DFT results

When κ-Fe3AlC (Pm-3m) (-0.75% biaxial strain in the (110) plane) is calculated with SevenNet-l3i5 (machine-learned potential), the volume is 10.5 Å³/atom.
We ran HSE06 on Y2ScAlO6 (P4/mmm) (on the lattice of La2ScAlO6) and found that its theoretical energy band gap is 3.72 eV.
We ran r2SCAN on TiSiC2 (P3m1) (-1% uniaxial strain along [0001]) and found that its theoretical energy band gap is 1.44 eV.
We ran LDA on Ga5AlP5As (Cm) (at 1.5 GPa) and found that its theoretical energy band gap is 0.49 eV.
We ran PET-OMat-S (machine-learned potential) on ordered InSe0.75S0.25 (Pm-3m) and found that its lowest ω_opt(Γ) (< 0 if imaginary) is 11.10 cm^-1.
When K2NaCl3 (P-3m1) (P3m1 order with 17% unlike pairs) is calculated with r2SCAN (remark: doubtful: it includes the strain energy of another functional's geometry), the energy per atom referenced to the P-3m1-ordered phase with 33% unlike pairs is -0.045 meV per atom.
We ran PBE on ordered Cd0.5Zn0.5GeO3 (R3) and found that its heat of formation is -1.48 eV/atom.
We ran PBE on fluorite ZrO2 (at 10 GPa) and found that its lowest ω_opt(Γ) (< 0 if imaginary) is 263.9 cm^-1, its mean high-frequency relative permittivity is 5.766, its static refractive index n(0) averaged over directions is 2.401 and its birefringence (ne − no) is 0.000. When ZrO2 (baddeleyite, P21/c) at ambient pressure is measured, the size of the birefringence is 0.07 (greatest minus least index). When ZrO2 (cubic, Fm-3m) at ambient pressure is measured, the electronic permittivity is 4.8 and the refractive index is 2.18 (single crystal, at 589 nm, synthetic gem cubic zirconia).
We ran PBEsol on a sheet of WVTe4 (remark: doubtful) and found that its vacuum work function is 4.72 eV.
We ran GW (G0W0 from PBE) on K2HF (P4/mmm) and found that its theoretical energy band gap is 6.92 eV.
When Ta3SbO10 (Pm) (+0.75% uniaxial strain along [010]) is calculated with PBE, the electron effective mass is 0.63 m₀.
When 2H-AlN (-0.5% biaxial strain in the (10-10) plane) is calculated with PW91, the electron effective mass is 0.30 m₀.
We ran CHGNet 0.3.0 (machine-learned potential) on Sr2RuO2S2 (I4/mmm) (+0.75% biaxial strain in the (110) plane) and found that its strain energy per atom is 0.706 meV per atom and its half-trace of the in-plane stress tensor (compression negative) is 0.810 GPa.
When Ag2PdP2O7 (C2/c) (-2% biaxial strain in the (010) plane) is calculated with HSE06@PBE, the theoretical minimum vertical band gap is 3.189 eV.
When AuIn3 (C2/m) is calculated with PBE, the density of states N(E) averaged over approximately EF ± 0.2 eV is 0.407 states/eV per atom and the mean magnitude of the group velocity on the Fermi surface is 9.628 10⁵ m/s.
When α-LiGaO2 (+2.4% uniaxial strain along [11-20]) is calculated with PBE0@PBE, the theoretical energy band gap is 6.26 eV. In experiments on unstrained LiGaO2 (Pna21), the band gap is 5.6 eV (powder, optical band gap).